Calculated properties

compound; space group; experimental value; theory; volume [Å³/atom]
Ga2In2MgSr; P-3m1; -; r2SCAN; 24
Al2ZnAuCa; I4mm; -; r2SCAN; 20
CoPrLi2H8; P-3m1; -; r2SCAN; 8
YPbTlCl6; P-31c; -; r2SCAN+rVV10; 32
TiMnLi2O4; I-4m2; -; r2SCAN+U; 10
Ru6Ta5Sc; Cmmm; -; r2SCAN; 16
CrTi5P6O24; P1; -; r2SCAN+U; 12
ZnBiO2I; P21/m; -; r2SCAN+rVV10; 21
SnGa12Mg3; P4/mmm; -; r2SCAN; 19
TcCs2ClF5; I4mm; -; r2SCAN; 22
Al12ZnMg16; I-43m; -; r2SCAN; 20
ZnAu2MgLa; I-4m2; -; r2SCAN; 22
AgRhSr2; P4/mmm; -; r2SCAN; 26
VSn2Br6; P21/c; -; r2SCAN+U+rVV10; 30
ZnAuBa2; P4/mmm; -; r2SCAN; 33
CrSnS2O8; C2/m; -; r2SCAN+U; 14
BaCu2S2; P-3m1; BaCu2S2 (Pnma): volume 19.51 Å³/atom (diffraction); r2SCAN; 20
MnZr6As2; P-62m; -; r2SCAN; 20
Ag2RbPSe3S; Cm; -; r2SCAN+rVV10; 25
Rh4La2Ge3Si; P-4m2; -; r2SCAN; 18
TiCe3K3Se8; R-3m; -; r2SCAN+rVV10; 31
C10H8F6N8O; Cc; -; r2SCAN+rVV10; 10
Sn4Ti6Pa; R-3m; -; r2SCAN; 20
FeSrO2I; C2/m; -; r2SCAN+U; 23
YHfAl4; F-43m; -; r2SCAN; 19
Al3Rh2Sr; Cmcm; -; r2SCAN; 19
CsNaTl2I4; P2/m; -; r2SCAN+rVV10; 44
Tl2TeBr; Cmcm; -; r2SCAN+rVV10; 33
Mg2CuF6; P42/mnm; -; r2SCAN+U; 11
Sr3AtO7; Cm; -; r2SCAN; 16
InAu5Ba12; Immm; -; r2SCAN; 42
antiperovskite InHo3N; -; volume 21.59 Å³/atom (diffraction); r2SCAN; 22